Simulation summary

At the r2SCAN level, B2 PdAl (space group Pm-3m, no. 221) shows an average volume per atom of 14 Å^3/atom.
According to r2SCAN, BaPbW<sub>2</sub>O<sub>8</sub> (space group P2, no. 3) has an average volume per atom of 16 Å^3/atom.
According to r2SCAN, Ga2O3 (space group P21) has an average volume per atom of 10 Å^3/atom. As measured, Ga2O3 (C2/m) has a volume of 10.44 Å³/atom (273 K, diffraction).
At the r2SCAN level, RbGaCr<sub>2</sub>O<sub>8</sub> (space group C2/m, no. 12) shows an average volume per atom of 16 Å^3/atom.
At the r2SCAN+rVV10 level, Cs<sub>3</sub>TlBr<sub>4</sub> (space group Pmm2, no. 25) shows an average volume per atom of 37 Å^3/atom.
According to r2SCAN+rVV10, BiAlF<sub>6</sub> (space group R-3, no. 148) has an average volume per atom of 13 Å^3/atom.
At the r2SCAN level, Li2CaNH (space group P3m1) shows an average volume per atom of 12 Å^3/atom.
According to HSE06+D3, dihafnium sulfide (space group P6<sub>3</sub>/mmc, no. 194) has an average volume per atom of 18 Å^3/atom.
According to r2SCAN, LuY<sub>2</sub>Tc (space group Pnma, no. 62) has an average volume per atom of 26 Å^3/atom.
At the r2SCAN level, Li<sub>4</sub>ZnGaAl<sub>2</sub> (space group P-4m2, no. 115) shows an average volume per atom of 15 Å^3/atom.
According to r2SCAN, BaCuF (space group R-3m, no. 166) has an average volume per atom of 23 Å^3/atom.
According to r2SCAN, ScMoTcOs (space group F-43m, no. 216) has an average volume per atom of 16 Å^3/atom.